Simulation summary

We ran PET-MAD-S 1.6 (machine-learned potential) on Ga3In2Sb5 in Imm2 and found that its bulk modulus B is 45 GPa.
When ordered Si0.5Ge0.5 in P63mc (biaxial ε∥ = -3%, (11-20) plane) is calculated with SCAN, the strain energy is 24.61 meV atom⁻¹ and the mean in-plane normal stress in the tension-positive convention is -6.281 GPa.
When 15R-carborundum (biaxial ε∥ = -1%, (0001) plane) is calculated with MEAM (force field), the cell volume per atom is 10.2 Å^3/atom. Measurements on unstrained SiC (P3m1) find a volume of 10.34 Å³/atom (diffraction).
We ran MACE-MPA-0 (machine-learned potential) on Pb4Sn3Te7 in C2/m (remark: without LO-TO splitting) and found that its ω_max(Γ) is 125 1/cm.
We ran MACE-MPA-0 (machine-learned potential) on BaSrZr2O6 in Cmmm and found that its formation energy from the elements is -3.37 eV per atom.
We ran LDA on L10 AuCu in P4/mmm (remark: doubtful) and found that its ⟨vF⟩ is 11.07 10⁵ m/s.
We ran HSE06 on a nanosheet of SnGeBi4Te8 and found that its theoretical lowest direct bandgap is 1.308 eV.
When a nanosheet of NbSeTe is calculated with PBE, the near-Fermi-level density of states (DOS, window half-width ≈ 0.2 eV) is 0.956 states/eV per atom.
When Al3PAsSb in P3m1 is calculated with GW (G0W0@PBE), the theoretical lowest direct bandgap is 1.151 eV.
We ran r²SCAN+rVV10 on PFeO3 in P4mm (under 5 GPa) and found that its magnetic moment is 1.00 Bohr magnetons per atom.
When CSi9 in R3m is calculated with WC, the formation energy from the elements is 0.19 eV per atom.
When Mo6PtAl in Pm-3 is calculated with RPBE (remark: doubtful), the near-Fermi-level density of states (DOS, window half-width ≈ 0.2 eV) is 0.631 states/eV per atom.
We ran PBEsol on Li2NiIn in F-43m and found that its lowest zone-centre optic mode frequency (negative when imaginary) is 160.6 1/cm.
We ran MACE-MPA-0 (machine-learned potential) on CoMnV2O7 in C2 ([010] axis strained uniaxially by +3%) and found that its cell volume per atom is 13.1 Å^3/atom.
When ordered W0.25Mo0.75Te2 in Pm is calculated with PBE+D3(BJ), the near-Fermi-level density of states (DOS, window half-width ≈ 0.4 eV) is 0.356 states/eV per atom.
We ran PET-OMat-S (machine-learned potential) on HfV2H4 in I41/a (-0.5% biaxial strain in the (001) plane) and found that its cell volume per atom is 8.1 Å^3/atom.